Calculated properties

HfAu₂Zn in Fm-3m, (110) surface plane, 9.2 Å film
functional: hybrid DFT (HSE06)
calculated band gap: 0.0 eV

Y₂Co₂Zn in Immm
functional: DFT (r2SCAN)
lattice parameter a: 4.096 Å
cell parameter along the b axis: 5.406 Å
lattice constant c: 8.155 Å
ρ: 6.639 g cm⁻³
avg. NN distance rNN: 2.548 Å
shortest nearest-neighbor distance: 2.226 Å

Ga₄Al₂PBi₂Sb₃ in P1
functional: DFT (r2SCAN)
ΔH_mix relative to Ga₄Al₂PSb₅ (R3) and Ga₄Al₂PBi₅ (R3): 2.060 meV atom⁻¹

MgLaNi₂Ga₂ in P-3m1, (11-20) surface plane, 8.4 Å film
functional: DFT-LDA
work function: 4.0 eV

Zr₄CuAu₃In₄ in P-43m
functional: hybrid DFT (HSE06)
median optical transition energy E_med: 2.110 eV

As₂S₃ in C2/m
functional: r²SCAN+D3(BJ)
average volume per atom: 22 Å3/atom
lab value: As2S3 (P21/c): volume = 23.14 Å³/atom (diffraction)

Ba₃Hf₂ZrO₉ in P-3m1, O-site S (next to 1 Hf and 1 Zr), 1 in 18
functional: vdW-DF2
remark: doubtful: it includes the strain energy of another functional's geometry
ΔE_sub: 3.9 eV

Fe₆Co in I4/mmm
functional: EAM (force field)
K0: 174 GPa

BaMgIn3, (100) film, about 7 Å thick, with Tl for the outermost In
functional: optPBE-vdW
mean density of states in a window of roughly ±0.2 eV centred on EF: 0.758 states/eV per atom

HfZrCu₃ in Cmcm, (001) surface plane, 8.4 Å film
functional: r²SCAN+SOC
work function: 4.0 eV

Zn₃S₂Se in Pm, Zn-site Cu (site 6 of 6), 1 in 12
functional: DFT (PBEsol)
calculated largest Eg near the Fermi energy: 1.540 eV
calculated highest occupied to lowest unoccupied eigenvalue gap: 0.000 eV

CaTiO3 in R-3, (10-11) surface, 8.7 Å film
functional: DFT (r2SCAN)
surface energy γ: 1.1 J/m2

CsMnBiCl6 in P312, (11-20) surface, 6.8 Å film
functional: PBEsol+DMFT
largest local d moment surviving at long times in the paramagnet: 4.852 Bohr magnetons
largest instantaneous d-shell moment m_inst: 4.867 Bohr magnetons

ordered Hf₀.₅Ti₁.₅C in P6₃/mmc, neutral Hf-site vacancy, 48-atom cell
functional: DFT (r2SCAN)
mean density of states in a window of roughly ±0.4 eV centred on EF: 0.608 states/eV per atom

Ta₂NbVN₄ in Pmm2, N-site P (next to 1 Nb, 3 Ta and 2 V), 1 in 16
functional: hybrid DFT (HSE06)
mean density of states in a window of roughly ±0.4 eV centred on EF: 0.048 states/eV per atom

VCoSi in P63mc, (11-20) surface, 5.8 Å film
functional: DFT (PBEsol)
surface energy γ: 2.9 J/m2

Ca₄Cu₃Al in Pmm2, Cu-site Ag (site 1 of 3), 1 in 12
functional: hybrid DFT (HSE06)
mean density of states in a window of roughly ±0.4 eV centred on EF: 0.543 states/eV per atom

WC-type HfS, (11-20) surface plane, 6.7 Å film
functional: hybrid DFT (HSE06)
mean density of states in a window of roughly ±0.2 eV centred on EF: 0.356 states/eV per atom

ZrSnS4, sheet
functional: hybrid DFT (HSE06)
ionisation energy: 7.3 eV

Rb₂Cu₂HfTe₄ in C222
functional: AM05
remark: doubtful: it includes the strain energy of another functional's geometry
formation energy: -0.7 eV atom⁻¹

TiMoAl2 in Imm2, (010) surface, 10.5 Å film
functional: DFT (r2SCAN)
work function: 4.3 eV

WMo₂Al₈ in C2/m, (100) surface plane, 13.5 Å film
functional: hybrid DFT (HSE06)
remark: doubtful: it includes the strain energy of another functional's geometry
surface energy γ: 2.6 J/m2

In₅Sn₂ in C2/m, (001) surface plane, 22.1 Å film
functional: DFT (r2SCAN)
remark: doubtful: it includes the strain energy of another functional's geometry
surface energy γ: 0.4 J/m2

TiTaCo2 in P4/mmm, (110) surface, 4.0 Å film
functional: HSEsol
mean density of states in a window of roughly ±0.2 eV centred on EF: 0.746 states/eV per atom

ThZn4 in I4/mmm
functional: DFT (PBEsol)
formation energy: -0.3 eV atom⁻¹

CdBiS₂Cl in C2/m, (110) surface plane, 11.3 Å film
functional: DFT (PBEsol)
conduction band minimum below the vacuum level: 4.0 eV

CeOs2Si2 in I4/mmm
functional: DFT (r2SCAN)
formation energy: -0.8 eV atom⁻¹

ScZr2N3, (10-10) film, about 11 Å thick ({211} on the underlying cubic axes), with C for the outermost N
functional: hybrid DFT (HSE06)
work function: 3.9 eV

Y₄CTe₂ in C2/m
functional: PET-OMAD-S (machine-learned potential)
average volume per atom: 24 Å3/atom

BaSr₂Lu₂O₅Te in I4mm
functional: DFT (r2SCAN)
conduction-band effective mass: 0.46 m₀

CaPb₂Te₃ in P-3m1
functional: hybrid DFT (HSE06)
formation energy: -0.9 eV atom⁻¹

Y₂Sb, (001) slab, about 8 Å thick
functional: PBEsol+SOC
mean density of states in a window of roughly ±0.2 eV centred on EF: 0.859 states/eV per atom